HSE06 hybrid DFT run on Al6Na8O25Si6 (R3, No. 146) finished: volume = 15.5 Å³ per atom
r2SCAN meta-GGA run on B2Fe5Si (I4/mcm, No. 140) finished: volume = 9.9 Å³ per atom
r2SCAN meta-GGA run on AlFeMn7Ta3 (P3m1, No. 156) finished: volume = 13.6 Å³ per atom
HSE06 hybrid DFT run on Sr3(AsO4)2 (R-3m) finished: volume = 14.0 Å³ per atom
r2SCAN meta-GGA run on Mn2RaSb2 (P-3m1, No. 164) finished: volume = 31.6 Å³ per atom
r2SCAN+rVV10 run on As3In4Te (I-42m, No. 121) finished: volume = 31.1 Å³ per atom
r2SCAN+U run on alpha-FeSO4 (Cmcm) finished: volume = 11.6 Å³ per atom [experiment: FeSO4 (Pnma): volume = 11.81 Å³/atom (293 K, diffraction)]
r2SCAN meta-GGA run on O6Pt2Sr (P-31m, No. 162), spin-unpolarized finished: volume = 14.1 Å³ per atom
r2SCAN meta-GGA run on Li4N2Zn (Immm, No. 71) finished: volume = 13.0 Å³ per atom
r2SCAN+rVV10 run on AlCdSbTe (R3m, No. 160) finished: volume = 32.5 Å³ per atom
r2SCAN meta-GGA run on AlCsS2 (I4/mcm, No. 140) finished: volume = 28.0 Å³ per atom
r2SCAN meta-GGA run on BaPt2In4 (Pnma) finished: volume = 24.3 Å³ per atom
r2SCAN meta-GGA run on Ca2CoGa4Ge2 (I4/mmm) finished: volume = 18.9 Å³ per atom
r2SCAN meta-GGA run on Ge2Li2Ni (P4/mbm, No. 127) finished: volume = 15.3 Å³ per atom
r2SCAN meta-GGA run on AgCa2Ge2 (C2/m, No. 12) finished: volume = 22.9 Å³ per atom
r2SCAN meta-GGA run on AgCu2S4Sb (I-42m, No. 121) finished: volume = 20.8 Å³ per atom
r2SCAN meta-GGA run on Pb2ZrTiO6 (I4mm) finished: volume = 13.6 Å³ per atom
r2SCAN meta-GGA run on LaMgO6SrTa (Pc, No. 7) finished: volume = 12.7 Å³ per atom
r2SCAN meta-GGA run on Hf6O (R-3, No. 148) finished: volume = 19.4 Å³ per atom
r2SCAN meta-GGA run on MoPRh (Pnma, No. 62) finished: volume = 13.6 Å³ per atom
r2SCAN+rVV10 run on B2MgO4 (Pbcn, No. 60) finished: volume = 9.6 Å³ per atom
r2SCAN+rVV10 run on OsSnTh2 (P4/mmm, No. 123) finished: volume = 25.0 Å³ per atom
r2SCAN meta-GGA run on As3Be2PSi2 (C2, No. 5) finished: volume = 18.3 Å³ per atom
r2SCAN+rVV10 run on BO4V (I-4, No. 82) finished: volume = 13.3 Å³ per atom